Calculated properties

We ran DFT-HSE06 on Al4GaN5 in I-4 (pressurized to 2.5 GPa) and found that its computed band gap is 4.63 eV. As measured, HfS2 (phase not stated) has a band gap of 1.96 eV (single crystal, 298 K, indirect, E perpendicular to c, optical transmission). We ran HSE06+D3(BJ) on hafnium disulfide in Pa-3 and found that its computed band gap is 1.22 eV. When Sr2AlVO6 in Fm-3m (on the lattice of Sr2AlTaO6) is calculated with DFT (LDA), the computed band gap is 1.23 eV. In experiments on unstrained PbS0.5Se0.5 (alloy, Fm-3m), the band gap is 0.33 eV (300 K). We ran r2SCAN+SOC on Pb2SSe in C2/m ((001) biaxial strain, ε = -2%) and found that its computed band gap is 0.00 eV. We ran revTPSS on GaY3Se2 in Immm and found that its computed band gap is 0.00 eV. We ran DFT-HSE06 on ZnNiAgSr in R3m and found that its computed band gap is 0.00 eV. When FeInBr6 in P-1 is calculated with r2SCANh, the computed band gap is 1.57 eV. We ran DFT (LDA) on Au2CaSrP2 in Imm2 and found that its computed band gap is 0.00 eV. We ran DFT-PBEsol on Zn2Mg2Sr2Si3Ge in C2 and found that its computed band gap is 0.00 eV. Experiment gives unstrained CuScO2 (3-layer polytype, R-3m) an optical gap of 3.88 eV (powder, UV-vis absorption spectra). When delafossite CuScO2 in R-3m ((11-20) biaxial strain, ε = +1.5%) is calculated with DFT-HSE06, the computed band gap is 3.61 eV. When Zn2Sc6CO in Fm-3m is calculated with DFT-PBEsol, the computed band gap is 0.00 eV. We ran HSEsol+SOC on RaTe3 in P-421m and found that its computed band gap is 1.17 eV. When Ga2In2SSe3 in Pm ((001)-plane biaxial strain: -3%, cell clamped out of plane) is calculated with HSE06+D3(BJ), the computed band gap is 1.76 eV. When Hg8S6TeSe in Pm is calculated with DFT-PBEsol, the computed band gap is 0.00 eV. When germanium (pressurized to 3 GPa) is calculated with GFN1-xTB (tight binding), the computed band gap is 0.00 eV. We ran DFT-HSE06 on Zn2BeMgS4 in P3m1 and found that its computed band gap is 4.00 eV. We ran DD-PBE0 on ScAlN2 in P3m1 (-0.75% uniaxial strain along [11-20]) and found that its computed band gap is 4.47 eV. We ran AM05 on KO2Cl in Cmcm and found that its computed band gap is 2.36 eV. When HfYB4 in P6/mmm is calculated with HSE12, the computed band gap is 0.00 eV. We ran DD-r2SCANH on AlKSe2O8 in C2/m and found that its computed band gap is 8.13 eV. We ran DFT-HSE06 on Pd5InP in P4/mmm and found that its computed band gap is 0.00 eV. We ran M08-HX on Al4InP4Sb in R3m (uniaxially strained by +1.5% along [11-20]) and found that its computed band gap is 2.76 eV. We ran DFT-HSE06 on Nb2SrBaO6 in Fm-3m (pressurized to 2.5 GPa) and found that its computed band gap is 0.00 eV. We ran DFT-PBEsol on CaMoB4 in P6/mmm and found that its computed band gap is 0.00 eV.